Simulation summary

Compound & Symmetry & Case & Functional & Remark & Result & experiment \\
\hline
Ca₂Y₂CBi₂ & P-6m2, No. 187 & - & PBE & doubtful: it includes the strain energy of another functional's geometry & E_form -0.34 eV atom⁻¹ & - \\
Ti₂SSe₃ & P3m1, No. 156 & fixed Sn₂SSe₃ cell & PBE+D3(BJ) & doubtful & density of states within about 0.2 eV of the Fermi energy 0.224 states/eV per atom & - \\
WN₂ & Fd-3m, No. 227 & uniaxial strain ∥ [001]: +3% & PBE & doubtful: the result may have an error that comes from the set-up or the analysis & electron band mass 0.16 m₀ & - \\
Sn₄SSe₃ & Pm, No. 6 & - & HSE06 & - & calculated energy gap 1.10 eV & Sn4SSe3 (alloy, Pnma): band gap 0.99 eV (77 K) \\
PtNiSi₂ & P4mm, No. 99 & - & r2SCAN & - & density of states within about 0.2 eV of the Fermi energy 0.245 states/eV per atom; Fermi-surface average of vF 5.873 10⁵ m/s & - \\
Ti₂PtS₂Se₄ & P3m1, No. 156 & fixed Sn₂PtS₂Se₄ cell & LDA & doubtful & density of states within about 0.2 eV of the Fermi energy 0.270 states/eV per atom & - \\
Cs₂RbTaS₈ & I-42m, No. 121 & - & PBE & - & electron band mass 0.79 m₀ & - \\
orthorhombic LaYO₃ & - & - & PBE & - & unit-cell edge length a 6.105 Å; lattice constant b 8.586 Å; cell length c 5.901 Å; density 5.922 g/cm³; mean nearest-neighbour distance 2.286 Å & a = 5.89, b = 6.086, c = 8.511 Å (orthorhombic perovskite, Pbnm setting, on the paper's own axes) \\
Cd₃InAlO₆ & R3m, No. 160 & - & PBE & doubtful: it includes the strain energy of another functional's geometry & E_form -1.50 eV atom⁻¹ & - \\
Sc₄Se₃Te₃ & - & two-dimensional structure & PBE & doubtful & electron band mass 0.52 m₀ & - \\
ScGaO₃ & R32, No. 155 & - & MACE-MPA-0 (machine-learned potential) & - & incompressibility 178 GPa & - \\
ThPd₂H₂ & P6/mmm, No. 191 & - & r2SCAN & without LO-TO splitting & highest-frequency Γ mode without LO–TO splitting 1286 cm-1 & - \\
FeCoB & Cm, No. 8 & - & PBEsol & - & density of states within about 0.4 eV of the Fermi energy 0.881 states/eV per atom; degree of spin polarisation around EF -30.24 %; largest atomic spin magnetic moment 1.941 μ_B & - \\
Sb4S3Te3 & C2/m & +1.2% uniaxial strain along [001] & SevenNet-0+D3(BJ) (machine-learned potential) & - & elastic strain energy 0.375 meV per atom; stress along the uniaxial loading direction (positive for tension) 0.361 GPa & - \\
YGa₂AlP₄ & Pm, No. 6 & - & LDA & - & E_form -0.50 eV atom⁻¹ & - \\
ZrNbSi₂ & Pmm2, No. 25 & fixed TiNbSi₂ cell & PBEsol & - & density of states within about 0.2 eV of the Fermi energy 0.515 states/eV per atom; Fermi-surface average of vF 5.457 10⁵ m/s & - \\